Calculated properties

Q: What does PBE+D3(BJ) give for CdI2-type tin diselenide (ε_biax = -1.5% in the (0001) plane, all other strains zero)?
A: The lowest Γ-point phonon frequency excluding acoustic modes (imaginary reported as negative) is 125.3 cm-1.

Q: What does DFT-PBEsol give for CsRbPb2I6 (P4/mmm)?
A: The lowest Γ-point phonon frequency excluding acoustic modes (imaginary reported as negative) is -30.28 cm-1.

Task: estimate the DFT-PBEsol result for a sheet of MoSTe (+1.5% biaxial strain in its plane).
Answer: lowest Γ-point phonon frequency excluding acoustic modes (imaginary reported as negative) 161.6 cm-1

Task: estimate the DFT-PBEsol result for wurtzite InAs (P63mc).
Answer: lowest Γ-point phonon frequency excluding acoustic modes (imaginary reported as negative) 38.20 cm-1

Task: estimate the DFT-PBEsol result for trigonal ScLuO3 (P3m1, No. 156).
Answer: lowest Γ-point phonon frequency excluding acoustic modes (imaginary reported as negative) 149.7 cm-1, average high-frequency dielectric constant 4.765, mean long-wavelength refractive index 2.183 and n_e − n_o -0.067

Task: estimate the DFT-PBEsol result for Ta2O5 (Cmmm) (+2% biaxial strain in the (100) plane, other dimensions held).
Answer: lowest Γ-point phonon frequency excluding acoustic modes (imaginary reported as negative) -174.4 cm-1, average high-frequency dielectric constant 5.619 and mean long-wavelength refractive index 2.370
Measurements on unstrained Ta2O5 (phase not stated) find an electronic permittivity of 4.84 (refractive index squared) and a refractive index of 2.28 (at 400 nm).

Task: estimate the DFT-PBE result for alpha-sodium hydroxide (Cmcm, No. 63) (under uniaxial strain of -4.5% in the [010] direction, other dimensions fixed).
Answer: lowest Γ-point phonon frequency excluding acoustic modes (imaginary reported as negative) -320.2 cm-1

Q: What does PET-OMat-S+D3(BJ) (machine-learned potential) give for trigonal ordered ZnSe0.5Te0.5 (P3m1, No. 156) (ε_biax = +3% in the (0001) plane, all other strains zero)?
A: The lowest Γ-point phonon frequency excluding acoustic modes (imaginary reported as negative) is 41.49 cm-1.

Task: estimate the DFT-PBEsol result for trigonal MgCdHgSe3 (P3m1, No. 156).
Answer: lowest Γ-point phonon frequency excluding acoustic modes (imaginary reported as negative) 23.40 cm-1

Q: What does DFT-PBEsol give for trigonal ordered AlP0.5Sb0.5 (P3m1, No. 156) (under uniaxial strain of -3% in the [11-20] direction, other dimensions fixed)?
A: The lowest Γ-point phonon frequency excluding acoustic modes (imaginary reported as negative) is 55.75 cm-1.

Task: estimate the DFT-PBEsol result for orthorhombic perovskite barium titanate (ε_biax = +2.4% in the (001) plane, all other strains zero).
Answer: lowest Γ-point phonon frequency excluding acoustic modes (imaginary reported as negative) -212.9 cm-1, average high-frequency dielectric constant 5.806 and mean long-wavelength refractive index 2.410
In experiments on unstrained BaTiO3 (orthorhombic, Amm2), the refractive index is 2.395 (at 589 nm, least principal value). In experiments on unstrained BaTiO3 (tetragonal perovskite, P4mm), the electronic permittivity is 5.3 (single crystal, ellipsometry).

Task: estimate the PET-OMat-S (machine-learned potential) result for hexagonal Ti4MoN3 (P63/mmc, No. 194).
Answer: lowest Γ-point phonon frequency excluding acoustic modes (imaginary reported as negative) -59.22 cm-1

Task: estimate the MACE-MPA-0 (machine-learned potential) result for Hg2STe (R3m).
Answer: lowest Γ-point phonon frequency excluding acoustic modes (imaginary reported as negative) 23.06 cm-1

Q: What does DFT-PBEsol give for GaPO4 (I-4)?
A: The lowest Γ-point phonon frequency excluding acoustic modes (imaginary reported as negative) is 131.7 cm-1, the average high-frequency dielectric constant is 2.489, the mean long-wavelength refractive index is 1.578 and the n_e − n_o is 0.013.
Experiment gives GaPO4 (P3121) an electronic permittivity of 2.57 (optical). Experiment gives GaPO4 (cristobalite type) a refractive index of 1.56 (at 589 nm).

Q: What does PET-MAD-S 1.6+D3(BJ) (machine-learned potential) give for trigonal Al3AsSb2 (P3m1, No. 156)?
A: The lowest Γ-point phonon frequency excluding acoustic modes (imaginary reported as negative) is 47.00 cm-1.

Task: estimate the DFT-PBEsol result for hexagonal lanthanum oxide (under 3 GPa pressure).
Answer: lowest Γ-point phonon frequency excluding acoustic modes (imaginary reported as negative) 108.3 cm-1 and average high-frequency dielectric constant 4.915
In experiments on La2O3 (P-3m1) at ambient pressure, the electronic permittivity is 4 (refractive index squared).

Q: What does MACE-MPA-0 (machine-learned potential) give for orthorhombic NbW2 (Fmmm, No. 69)?
A: The lowest Γ-point phonon frequency excluding acoustic modes (imaginary reported as negative) is 116.6 cm-1.

Q: What does PET-MAD-S 1.6+D3(BJ) (machine-learned potential) give for orthorhombic InB2AlP4 (Amm2, No. 38) (+1% [001] uniaxial strain)?
A: The lowest Γ-point phonon frequency excluding acoustic modes (imaginary reported as negative) is 68.53 cm-1.

Task: estimate the DFT (LDA) result for ReMoO6 (P4/mmm).
Answer: lowest Γ-point phonon frequency excluding acoustic modes (imaginary reported as negative) -46.47 cm-1

Q: What does DFT (LDA) give for cubic SiTi (Fm-3m, No. 225) (ε_biax = -1.5% in the (001) plane, all other strains zero)?
A: The lowest Γ-point phonon frequency excluding acoustic modes (imaginary reported as negative) is 419.5 cm-1.

Task: estimate the DFT-PBE result for KNaCl2 (P-3m1) (+0.75% biaxial strain in the (0001) plane).
Answer: lowest Γ-point phonon frequency excluding acoustic modes (imaginary reported as negative) 89.43 cm-1 and average high-frequency dielectric constant 2.385

Task: estimate the PET-OMAD-S (machine-learned potential) result for hexagonal BaPd5 (P6/mmm, No. 191).
Answer: lowest Γ-point phonon frequency excluding acoustic modes (imaginary reported as negative) 63.55 cm-1

Q: What does rVV10 give for trigonal Se (P3221)?
A: The lowest Γ-point phonon frequency excluding acoustic modes (imaginary reported as negative) is 114.4 cm-1.

Task: estimate the Tersoff (force field) result for hexagonal-diamond Ge (P63/mmc) (-2.4% biaxial strain in the (10-10) plane).
Answer: lowest Γ-point phonon frequency excluding acoustic modes (imaginary reported as negative) 107.3 cm-1

Task: estimate the PET-MAD-S 1.6 (machine-learned potential) result for Pt2CuAl (I-4m2).
Answer: lowest Γ-point phonon frequency excluding acoustic modes (imaginary reported as negative) 103.6 cm-1

Task: estimate the DFT-PBE result for tetragonal ordered Ga0.8Al0.2As (I-4m2, No. 119).
Answer: lowest Γ-point phonon frequency excluding acoustic modes (imaginary reported as negative) 58.41 cm-1

Q: What does DFT-PBEsol give for orthorhombic ordered Mg0.75Hg0.25F2 (Pmmm, No. 47) (remark: doubtful)?
A: The lowest Γ-point phonon frequency excluding acoustic modes (imaginary reported as negative) is -47.14 cm-1.

Task: estimate the PET-OMat-S (machine-learned potential) result for trigonal Tl2MnCoI6 (P-3m1, No. 164).
Answer: lowest Γ-point phonon frequency excluding acoustic modes (imaginary reported as negative) -31.70 cm-1

Task: estimate the DFT (r2SCAN) result for a sheet of Bi2Te2S (uniaxial ε = +3.6% along the shortest lattice translation).
Answer: lowest Γ-point phonon frequency excluding acoustic modes (imaginary reported as negative) 30.83 cm-1

Task: estimate the MACE-MPA-0 (machine-learned potential) result for NiAs-type NiBi (P63/mmc).
Answer: lowest Γ-point phonon frequency excluding acoustic modes (imaginary reported as negative) 86.64 cm-1

Q: What does PET-OMat-S (machine-learned potential) give for trigonal Cd2PCl (P3m1, No. 156)?
A: The lowest Γ-point phonon frequency excluding acoustic modes (imaginary reported as negative) is 38.02 cm-1.

Task: estimate the SevenNet-l3i5 (machine-learned potential) result for rhombohedral SnZrO3 (R3m, No. 160).
Answer: lowest Γ-point phonon frequency excluding acoustic modes (imaginary reported as negative) 130.1 cm-1